Q: What does HSE06@PBE give for a sheet of Bi2Sb4Se6Te3 (under an in-plane biaxial strain of +1.2%)?
A: The calculated E_gap is 1.13 eV.

Q: What does DFT (PBEsol) give for Mg4H7F (No. 38) (-1.5% strain applied along the [010] axis)?
A: The distance from hydrogen to the furthest atom in its first coordination sphere is 1.967 Å and the average transverse strain is 0.154 %.

Q: What does MS2 give for 3C-SiC (No. 216)?
A: The volume is 10.4 Å³/atom.
In the lab, it shows a volume of 10.35 Å³/atom (diffraction).

Q: What does optB88-vdW give for Cr2OSeI2 (Pmm2)?
A: The calculated E_gap is 0.00 eV.

Task: estimate the DFT (PBE) result for TaNb2VN4 (R3m) (at 4.5 GPa).
Answer: density of states N(E) averaged over approximately E_F ± 0.2 eV 0.596 states/eV per atom

Q: What does PET-OMat-S (machine-learned potential) give for Pb2FeTaO6 (No. 123) (remark: not the ground state)?
A: The elastic stiffness coefficient c44 is 64.25 GPa.

Task: estimate the rigid-ion Morse (force field) result for Ba4SrO5 (No. 139).
Answer: min. optical phonon freq. at Γ (imag. as negative) 39.86 cm^-1

Task: estimate the DFT (PBEsol) result for NbAsP (No. 8) (at 4 GPa).
Answer: distance from niobium to the furthest atom in its first coordination sphere 3.272 Å and volume change -2.502 %

Q: What does revPBE give for BaFe2HfO6 (No. 123)?
A: The calculated E_gap is 0.00 eV.

Q: What does DFT (PBE) give for LaTaO4 (No. 13) (+2.25% shear deformation between [001] and [010]) (remark: doubtful: the k-points may have missed a band edge, or a crossing of bands)?
A: The conduction-band effective mass is 1.83 m₀.

Task: estimate the PBE+rVV10L result for SnSi4Ge5 (Cm) (remark: doubtful: the gap is so narrow that the bands may be inverted).
Answer: hole conductivity effective mass (directional harmonic mean) 0.117 m₀

Task: estimate the PBE+D3(BJ) result for Mo3WS8 (No. 44) (under biaxial strain of +1.5% in the (010) plane) (remark: doubtful).
Answer: conduction-band effective mass 0.64 m₀

Q: What does DFT (PBEsol) give for IrNi7Si8 (No. 8) (under biaxial strain of +3% in the (001) plane)?
A: The density of states N(E) averaged over approximately E_F ± 0.4 eV is 0.273 states/eV per atom, the energy relative to the unstrained structure is 19.52 meV atom⁻¹ and the average in-plane stress (tensile positive) is 7.995 GPa.

Task: estimate the DFT (PBEsol) result for TaSbO5 (No. 107).
Answer: volume 18.6 Å³/atom

Task: estimate the SevenNet-0 (machine-learned potential) result for SrPbBiTaO6 (No. 38) (Amm2-type order, 0% pairs of dissimilar atoms).
Answer: volume 17.4 Å³/atom

Q: What does DFT (PBE) give for In2AlN3 (Cmc21) (-0.8% biaxial strain in the (100) plane)?
A: The conduction-band effective mass is 0.12 m₀.

Q: What does DFT (PBEsol) give for PdSeO4 (No. 15) (+3.6% shear deformation between [100] and [010]) (remark: doubtful)?
A: The conduction-band effective mass is 2.68 m₀.

Task: estimate the DFT (PBEsol) result for RuNi3Si4 (No. 146).
Answer: volume 11.6 Å³/atom

Task: estimate the PW91 result for GeSiO4 (No. 65).
Answer: hole conductivity effective mass (directional harmonic mean) 1.302 m₀

Task: estimate the GLLB-SC result for Hf2GeSiO8 (No. 35) (+5.4% shear deformation between [001] and [100]).
Answer: conduction-band effective mass 0.59 m₀

Q: What does PET-OMat-S (machine-learned potential) give for AlB2As3 (No. 38) (remark: doubtful: it includes the strain energy of another functional's geometry)?
A: The E_form is 0.57 eV/atom.

Task: estimate the DFT (PBEsol) result for RuNi (No. 123) (-1.5% strain applied along the [100] axis).
Answer: density of states N(E) averaged over approximately E_F ± 0.2 eV 1.356 states/eV per atom, ⟨v_F⟩ 3.687 10⁵ m/s, energy relative to the unstrained structure 2.700 meV atom⁻¹ and uniaxial stress σ (positive in tension) -4.784 GPa

Q: What does revPBE give for GaAlCO (No. 156) (+3.6% strain applied along the [0001] axis)?
A: The density of states N(E) averaged over approximately E_F ± 0.2 eV is 0.095 states/eV per atom, the energy relative to the unstrained structure is 2.885 meV atom⁻¹ and the uniaxial stress σ (positive in tension) is 1.912 GPa.

Q: What does DFT (PBEsol) give for CSi2 (No. 44)?
A: The volume is 12.8 Å³/atom.

Task: estimate the PET-OMAD-S (machine-learned potential) result for Ga2Al3Sb4As (R3m).
Answer: elastic stiffness coefficient c44 24.91 GPa

Q: What does DFT (PBE) give for PbGeO4 (No. 65)?
A: The min. optical phonon freq. at Γ (imag. as negative) is 47.76 cm^-1.

Task: estimate the DFT (PBEsol) result for YSc3GaN5 (I4mm) (on the lattice of YSc3InN5) (remark: doubtful: the gap is so narrow that the bands may be inverted).
Answer: hole conductivity effective mass (directional harmonic mean) 0.387 m₀

Task: estimate the HSE06 hybrid DFT result for PbSnTi2O6 (No. 123).
Answer: calculated smallest direct gap 2.265 eV

Q: What does RPBE give for a sheet of GeAs2STe3 (constrained to the GeSb2STe3 lattice) (remark: doubtful)?
A: The electron affinity (EA) is 4.91 eV.

Q: What does DFT-LDA give for Sn4PtS2Se8 (No. 156) (remark: doubtful: it includes the strain energy of another functional's geometry)?
A: The E_form is -0.35 eV/atom.

Q: What does MACE-MPA-0 (machine-learned potential) give for Sr2CuTeO6 (I4/m) (+0.8% biaxial strain in the (001) plane)?
A: The energy relative to the unstrained structure is 0.589 meV atom⁻¹ and the average in-plane stress (tensile positive) is 0.873 GPa.

Task: estimate the r2SCAN meta-GGA result for Ti3Ru2Al3 (Pmm2) (remark: doubtful: it includes the strain energy of another functional's geometry).
Answer: E_form -0.54 eV/atom